## NiPdAu2Sb8 (space group #139)
GGA-PBEsol results
mean atomic volume: 24.1 Å^3/atom

## TaCr2 (space group Fd-3m)
LDA results
mean atomic volume: 13.1 Å^3/atom
measured: TaCr2 (P63/mmc): volume = 14.11 Å³/atom (diffraction)

## In6As5Sb (space group P-4m2)
GGA-PBEsol results
mean atomic volume: 29.2 Å^3/atom

## TiAl (space group #62)
GGA-PBEsol results
mean atomic volume: 15.8 Å^3/atom